{"formula": "Zr4Hf2B3C", "sg": "#5", "xc": "r2SCAN meta-GGA", "volume per atom [Å^3/atom]": 17}
{"formula": "Li3Tl", "sg": "Fm-3m", "case": "+0.5% biaxial strain in the (111) plane", "lab value": "unstrained Li3Tl (Fm-3m): volume = 18.55 Å³/atom (diffraction)", "xc": "HISS", "volume per atom [Å^3/atom]": 19}
{"formula": "Nb2CrCN2", "sg": "#71", "case": "biaxial ε∥ = -1.5%, (010) plane", "xc": "PET-OMat-S (machine-learned potential)", "volume per atom [Å^3/atom]": 10}
{"formula": "AuNiBa2As2", "sg": "#187", "xc": "DFT (PBEsol)", "volume per atom [Å^3/atom]": 25}
{"formula": "Al2Ta", "sg": "#65", "xc": "HSE06 hybrid DFT", "volume per atom [Å^3/atom]": 16}
{"formula": "ordered CdS0.5Se0.5", "sg": "#141", "xc": "TM", "volume per atom [Å^3/atom]": 21}
{"formula": "AlGaIn2Sb4", "sg": "#82", "xc": "r2SCAN+SOC", "volume per atom [Å^3/atom]": 32}
{"formula": "WTa2B6", "sg": "#166", "xc": "rSCAN", "volume per atom [Å^3/atom]": 9}
{"formula": "Ga3Cd3As3SeS2", "sg": "#8", "xc": "r2SCAN meta-GGA", "volume per atom [Å^3/atom]": 24}
{"formula": "Al3VZr2", "sg": "#166", "case": "[0001] axis strained uniaxially by +2.4%", "xc": "DFT (PBEsol)", "volume per atom [Å^3/atom]": 17}
{"formula": "Cs2H2S", "sg": "#139", "xc": "HSE06 hybrid DFT", "volume per atom [Å^3/atom]": 28}
{"formula": "AuSrBa", "sg": "#10", "xc": "r2SCAN+SOC", "volume per atom [Å^3/atom]": 46}
{"formula": "Hg5SSe4", "sg": "R3m", "xc": "r2SCAN meta-GGA", "volume per atom [Å^3/atom]": 29}
{"formula": "NaPbH", "sg": "P21/m", "xc": "HSE06 hybrid DFT", "volume per atom [Å^3/atom]": 23}
{"formula": "chalcopyrite Ga0.5Al0.5P", "xc": "BLYP", "volume per atom [Å^3/atom]": 22}
{"formula": "Co2ScHf3", "sg": "#42", "xc": "CHGNet 0.3.0 (machine-learned potential)", "volume per atom [Å^3/atom]": 18}
{"formula": "In2NAs", "sg": "#156", "xc": "GAM", "volume per atom [Å^3/atom]": 23}
{"formula": "Nb3Te2", "sg": "I4/mmm", "case": "+1% biaxial strain in the (001) plane", "xc": "r2SCAN+D3(BJ)", "volume per atom [Å^3/atom]": 23}
{"formula": "ScZrTaO6", "sg": "P42nm", "case": "-2.4% biaxial strain in the (001) plane", "xc": "HSE06 hybrid DFT", "volume per atom [Å^3/atom]": 12}
{"formula": "MnIrV", "sg": "#194", "xc": "DFT (PBEsol)", "volume per atom [Å^3/atom]": 12}
{"formula": "Ag3Na3Sb2", "sg": "#166", "case": "[0001] axis strained uniaxially by +2%", "xc": "DFT-LDA", "volume per atom [Å^3/atom]": 24}
{"formula": "RbScZnBrCl5", "sg": "P1", "xc": "DFT (PBEsol)", "volume per atom [Å^3/atom]": 29}
{"formula": "K3ClBr2", "sg": "#164", "xc": "DFT (PBEsol)", "volume per atom [Å^3/atom]": 34}
{"formula": "Mo", "sg": "Im-3m", "lab value": "volume = 15.59 Å³/atom (diffraction)", "xc": "revTPSS", "volume per atom [Å^3/atom]": 16}